Computed values

Within hybrid DFT (HSE06), tetragonal LaLuCu<sub>2</sub>O<sub>2</sub>Te<sub>2</sub> (P4mm, No. 99) is found to have a computed direct gap E<sub>g</sub>,dir of 2.135 eV.
CsTlO2 (R-3m) (-0.75% biaxial strain in the (0001) plane) was studied in DFT (r2SCAN), where its lowest optical phonon frequency at Γ (imaginary shown as negative) equals 51.99 cm-1, its ⟨ε<sub>∞</sub>⟩ equals 5.066 and its n<sub>∞</sub> (orientational average) equals 2.251.
Within DFT (PBEsol), tetragonal Al<sub>3</sub>P<sub>2</sub>Sb (I-4m2, No. 119) is found to have a volume of 23.1 A^3/atom.
Within rVV10, monoclinic InSiS<sub>3</sub> (C2/m, No. 12) is found to have a density ρ of 3.468 g cm⁻³, a mean nearest-neighbor separation of 2.234 angstrom, a cell parameter a of 11.85 angstrom, a cell parameter along the b axis of 3.571 angstrom, a cell length c of 10.88 angstrom and an angle between the a and c axes of the conventional cell of 96.17 deg.
NiAs-type niobium monosulfide (P6<sub>3</sub>/mmc, No. 194) ((10-10)-plane biaxial strain: +3%) was studied in LAK, where its density of states within about 0.2 eV of the Fermi energy equals 0.717 states/eV per atom, its mean Fermi speed equals 5.085 10⁵ m/s, its strain-induced change in total energy equals 22.52 meV atom⁻¹ and its mean in-plane stress (negative in compression) equals 7.349 GPa.
Within r2SCAN+D3(BJ), trigonal ZrTi<sub>2</sub>S<sub>3</sub>Se<sub>3</sub> (P3m1, No. 156) (using the ZrSn<sub>2</sub>S<sub>3</sub>Se<sub>3</sub> cell parameters) is found to have a computed direct gap E<sub>g</sub>,dir of 0.317 eV.
Within SevenNet-0 (machine-learned potential), trigonal YHf<sub>2</sub>N<sub>3</sub> (P-3m1, No. 164) is found to have a Hill shear modulus of 97.43 GPa, an isotropic Young's modulus in the Voigt–Reuss–Hill (VRH) scheme of 253.4 GPa, a C<sub>11</sub> of 342.6 GPa, a C<sub>12</sub> of 147.0 GPa, a C<sub>13</sub> of 153.3 GPa and a C<sub>33</sub> of 313.0 GPa.
Within evGW0@r2SCAN, triclinic KCaI<sub>2</sub>Br (P1, No. 1) ((001)-plane biaxial strain: +1%) is found to have a computed band gap of 6.56 eV.
monoclinic K<sub>2</sub>AuCoO<sub>4</sub> (Pm, No. 6) was studied in SevenNet-0 (machine-learned potential), where its volume equals 19.5 A^3/atom.
As measured, unstrained GaAs (zincblende, F-43m) has a band gap of 1.43 eV. Within evGW0@r2SCAN, tetragonal gallium arsenide (P4<sub>2</sub>/mnm, No. 136) ((001) biaxial strain, ε<sub>∥</sub> = +3.6%, ε<sub>⊥</sub> = 0) is found to have a computed band gap of 0.91 eV.
L21 TiCu<sub>2</sub>Al (uniaxially strained by +1.5% along [110]) was studied in vdW-DF2, where its lowest optical phonon frequency at Γ (imaginary shown as negative) equals 128.7 cm-1.
trigonal CdHgSeTe (P3m1, No. 156) was studied in PET-OMat-S (machine-learned potential), where its E<sub>form</sub> equals -0.34 eV atom⁻¹.
Within hybrid DFT (HSE06), orthorhombic Ti<sub>6</sub>TeSe<sub>3</sub> (Amm2, No. 38) is found to have a density of states within about 0.2 eV of the Fermi energy of 0.288 states/eV per atom.
As measured, unstrained PtTe (R-3m) has a band gap of 0 eV (a metal, no gap). Within HISS, rhombohedral PtTe (R-3m, No. 166) ((0001)-plane biaxial strain: -0.8%) is found to have a computed band gap of 0.00 eV.
Within hybrid DFT (HSE06), trigonal MgYIr<sub>2</sub>Ga<sub>2</sub> (P-3m1, No. 164) ((0001) biaxial strain, ε<sub>∥</sub> = +2%, ε<sub>⊥</sub> = 0) is found to have a computed band gap of 0.00 eV.
rhombohedral BaSr<sub>2</sub>V<sub>2</sub>O<sub>8</sub> (R3m, No. 160) was studied in hybrid DFT (HSE06), where its volume equals 14.8 A^3/atom.
Measurements on CuInTe2 (I-42d) find a band gap of 1.06 eV. chalcopyrite copper indium telluride was studied in revM06, where its computed direct gap E<sub>g</sub>,dir equals 2.508 eV.
NaSc2BiO6 (sodium scandium bismuth oxide) (R3) (pressure: 8 GPa) was studied in hybrid DFT (HSE06), where its volumetric strain equals -5.456 %.
orthorhombic TiPtSi (Pnma, No. 62) was studied in PET-OMAD-S (machine-learned potential), where its E<sub>form</sub> equals -1.07 eV atom⁻¹.
Within DFT-LDA, monoclinic Zn<sub>2</sub>GaAl (C2/m, No. 12) (remark: without LO-TO splitting) is found to have a top zone-centre optical mode of 276 cm-1.
rhombohedral ditungsten nitride (R-3m, No. 166) (at p = 8 GPa) was studied in DFT-LDA, where its computed band gap equals 0.00 eV.
monoclinic GaAlB<sub>2</sub>P<sub>4</sub> (Pm, No. 6) was studied in hybrid DFT (HSE06), where its avg. NN distance (P) equals 2.042 angstrom.
rhombohedral Ag<sub>2</sub>PtF<sub>6</sub> (R-3, No. 148) (shear strain of +2.25% between the [1-100] and [0001] directions) was studied in DFT (PBEsol) (remark: without LO-TO splitting), where its top zone-centre optical mode equals 555 cm-1.
cubic Pd<sub>4</sub>Al<sub>3</sub>In<sub>5</sub> (P-43m, No. 215) was studied in TM, where its computed band gap equals 0.00 eV.
Within hybrid DFT (HSE06), rhombohedral Cd<sub>3</sub>Be<sub>2</sub>SSe<sub>4</sub> (R3m, No. 160) is found to have a computed band gap of 1.90 eV.
trigonal Ga<sub>5</sub>AlAs<sub>4</sub>N<sub>2</sub> (P3m1, No. 156) was studied in PET-OMAD-S (machine-learned potential), where its Hill shear modulus equals 34.88 GPa, its isotropic Young's modulus in the Voigt–Reuss–Hill (VRH) scheme equals 91.75 GPa, its C<sub>11</sub> equals 121.4 GPa, its C<sub>12</sub> equals 68.98 GPa, its C<sub>13</sub> equals 47.22 GPa and its C<sub>33</sub> equals 178.3 GPa.
Within DFT-LDA, InGaF6 (R-3) (remark: doubtful) is found to have a hole conductivity effective mass (directional harmonic mean) of 2.928 m_e.
Within PBEsol+SOC, tetragonal HfScCu (I4mm, No. 107) is found to have a density of states within about 0.2 eV of the Fermi energy of 1.364 states/eV per atom and a mean Fermi speed of 2.147 10⁵ m/s.
tetragonal CdCuO<sub>2</sub> (I-42d, No. 122) was studied in OFR2, where its density of states within about 0.2 eV of the Fermi energy equals 0.417 states/eV per atom, its degree of spin polarisation around E<sub>F</sub> equals -70.77 % and its highest spin moment of any atom equals 0.590 μ_B.
Fr2KScBr2Cl4 (I4/mmm) was studied in DFT (r2SCAN) (remark: doubtful), where its electron effective mass equals 2.64 m_e.
tetragonal La<sub>2</sub>RhCuC (P4/mmm, No. 123) was studied in HSE12+SOC, where its density of states within about 0.2 eV of the Fermi energy equals 0.310 states/eV per atom.
InGaAlSb3 (Cc) was studied in PET-MAD-S 1.6 (machine-learned potential), where its volume equals 31.0 A^3/atom.